Computed values

YAlGe (I41md), on the lattice of LaAlGe by PBEsol (remark: doubtful) → density of states within about 0.2 eV of the Fermi level 0.220 states/eV per atom
fluorite-type PtGa2 (Fm-3m), +2% biaxial strain in the (110) plane, other dimensions held by PBEsol → density of states within about 0.2 eV of the Fermi level 0.415 states/eV per atom, mean Fermi velocity 9.784 10⁵ m/s, Drude plasma energy (mean over directions) 8.029 eV, resistivity times mean free path, ρλ (mean over directions) 8.175 10⁻¹⁶ Ω m², mean in-plane stress, positive in tension 5.054 GPa
fcc hafnium by r2SCAN → density of states within about 0.2 eV of the Fermi level 1.347 states/eV per atom, mean Fermi velocity 4.619 10⁵ m/s, Drude plasma energy (mean over directions) 6.084 eV, resistivity times mean free path, ρλ (mean over directions) 6.789 10⁻¹⁶ Ω m²
hexagonal SrSi2 (strontium disilicide) (#191), using the SrGa2 cell parameters by r2SCAN+D3(BJ)-ATM → density of states within about 0.2 eV of the Fermi level 0.592 states/eV per atom, mean Fermi velocity 6.383 10⁵ m/s
half-Heusler MgPtSb by PBEsol → density of states within about 0.2 eV of the Fermi level 0.413 states/eV per atom, mean Fermi velocity 8.052 10⁵ m/s, shear modulus (Hill average) 38.72 GPa, Young's modulus (Hill average) 103.1 GPa, elastic constant C11 147.1 GPa, elastic constant C12 78.77 GPa
rock-salt tantalum carbide (#225) by PBE → density of states within about 0.2 eV of the Fermi level 0.311 states/eV per atom, mean Fermi velocity 9.659 10⁵ m/s
trigonal Pt2Al3 (#164), uniaxial strain ∥ [0001]: +0.5% by PBE → density of states within about 0.2 eV of the Fermi level 0.175 states/eV per atom, energy relative to the unstrained cell 0.312 meV/atom, uniaxial stress, positive in tension 1.274 GPa
W2PdB2 (Immm), on the lattice of W2CoB2 by PBE → density of states within about 0.2 eV of the Fermi level 0.300 states/eV per atom
tetragonal TiTaB2 (#123) by PBE → density of states within about 0.2 eV of the Fermi level 0.334 states/eV per atom, mean Fermi velocity 7.107 10⁵ m/s
WRuSi (F-43m) by r2SCAN → density of states within about 0.2 eV of the Fermi level 0.112 states/eV per atom
orthorhombic VPd2 (#71) by PBEsol → density of states within about 0.2 eV of the Fermi level 0.827 states/eV per atom, mean Fermi velocity 4.016 10⁵ m/s, shear modulus (Hill average) 91.84 GPa, Young's modulus (Hill average) 242.2 GPa, Poisson's ratio (Hill average) 0.319, longitudinal speed of sound in a polycrystal 5.721 km/s
TaMo2 (Fmmm) by PBEsol → density of states within about 0.2 eV of the Fermi level 0.506 states/eV per atom, mean Fermi velocity 7.818 10⁵ m/s, shear modulus (Hill average) 108.1 GPa, Young's modulus (Hill average) 284.5 GPa, Poisson's ratio (Hill average) 0.316, longitudinal speed of sound in a polycrystal 5.588 km/s
hexagonal HfC2 (#191) by LDA → density of states within about 0.2 eV of the Fermi level 0.280 states/eV per atom, mean Fermi velocity 8.766 10⁵ m/s
rhombohedral MoVC2 (#166) by r2SCAN → density of states within about 0.2 eV of the Fermi level 0.557 states/eV per atom, mean Fermi velocity 5.171 10⁵ m/s, Drude plasma energy (mean over directions) 6.742 eV, Drude plasma energy (in the basal plane) 6.779 eV, Drude plasma energy (along c) 6.667 eV, resistivity times mean free path, ρλ (mean over directions) 6.117 10⁻¹⁶ Ω m²
fcc iridium by PBE → density of states within about 0.2 eV of the Fermi level 0.898 states/eV per atom, mean Fermi velocity 8.000 10⁵ m/s, Drude plasma energy (mean over directions) 10.73 eV, resistivity times mean free path, ρλ (mean over directions) 3.678 10⁻¹⁶ Ω m²; vs measured: Ir (Fm-3m): product of resistivity and mean free path 3.8 10⁻¹⁶ Ω m² (film, 295 K, by Fuchs' model, Fuchs-Sondheimer fit of resistivity against thickness)
α-tin (#227), (111) in-plane biaxial strain of +1.2% by r2SCAN+rVV10 → density of states within about 0.2 eV of the Fermi level 0.036 states/eV per atom, energy relative to the unstrained cell 2.893 meV/atom, mean in-plane stress, positive in tension 1.064 GPa
L10 PtZn by PBEsol → density of states within about 0.2 eV of the Fermi level 0.220 states/eV per atom, mean Fermi velocity 11.15 10⁵ m/s, shear modulus (Hill average) 74.39 GPa, Young's modulus (Hill average) 199.0 GPa, elastic constant C11 340.7 GPa, elastic constant C12 113.1 GPa
C15 ZrMo2 (Fd-3m), at 5 GPa by LDA → density of states within about 0.2 eV of the Fermi level 0.533 states/eV per atom
C15 ZrV2 (#227) by PBE+rVV10L → density of states within about 0.2 eV of the Fermi level 2.031 states/eV per atom
L10 PdZn (#123) by PBE → density of states within about 0.2 eV of the Fermi level 0.213 states/eV per atom, mean Fermi velocity 10.90 10⁵ m/s
rock-salt yttrium antimonide by PBE → density of states within about 0.2 eV of the Fermi level 0.145 states/eV per atom, Drude plasma energy (mean over directions) 2.674 eV, resistivity times mean free path, ρλ (mean over directions) 51.60 10⁻¹⁶ Ω m²
orthorhombic ordered Zr0.5Ti0.5Si2 (#22) by r2SCAN → density of states within about 0.2 eV of the Fermi level 0.329 states/eV per atom, Drude plasma energy (mean over directions) 5.420 eV, resistivity times mean free path, ρλ (mean over directions) 12.42 10⁻¹⁶ Ω m²
Nb2CP MAX phase by PBE+SOC → density of states within about 0.2 eV of the Fermi level 0.325 states/eV per atom
rhombohedral Ni3In2S2 (#166) by PBE → density of states within about 0.2 eV of the Fermi level 0.493 states/eV per atom
TaMo3 (P4/mmm) by r2SCAN (remark: doubtful) → density of states within about 0.2 eV of the Fermi level 0.479 states/eV per atom, mean Fermi velocity 7.047 10⁵ m/s
cubic RuCu2Al (#216) by PBEsol (remark: doubtful) → density of states within about 0.2 eV of the Fermi level 0.365 states/eV per atom
tetragonal Ta3Ru2Al (#123) by AM05 → density of states within about 0.2 eV of the Fermi level 0.684 states/eV per atom
Ti2AlB (P63/mmc), on the lattice of Ti2AlC by BLYP → density of states within about 0.2 eV of the Fermi level 0.699 states/eV per atom
hexagonal NbTaRuC (#187) by r2SCAN → density of states within about 0.2 eV of the Fermi level 0.585 states/eV per atom
Ti2AlN (P63/mmc) by PBE → density of states within about 0.2 eV of the Fermi level 0.462 states/eV per atom
cubic TiN (titanium nitride) (#225), using the TiC cell parameters by LDA → density of states within about 0.2 eV of the Fermi level 0.434 states/eV per atom, mean Fermi velocity 6.881 10⁵ m/s, Drude plasma energy (mean over directions) 7.580 eV, resistivity times mean free path, ρλ (mean over directions) 6.106 10⁻¹⁶ Ω m²; vs measured: unstrained TiN (Fm-3m): plasma energy 7 eV
trigonal TaNbSi (#156) by r2SCAN → density of states within about 0.2 eV of the Fermi level 0.427 states/eV per atom, mean Fermi velocity 5.409 10⁵ m/s, shear modulus (Hill average) 40.77 GPa, Young's modulus (Hill average) 113.0 GPa, elastic constant C11 214.8 GPa, elastic constant C12 119.2 GPa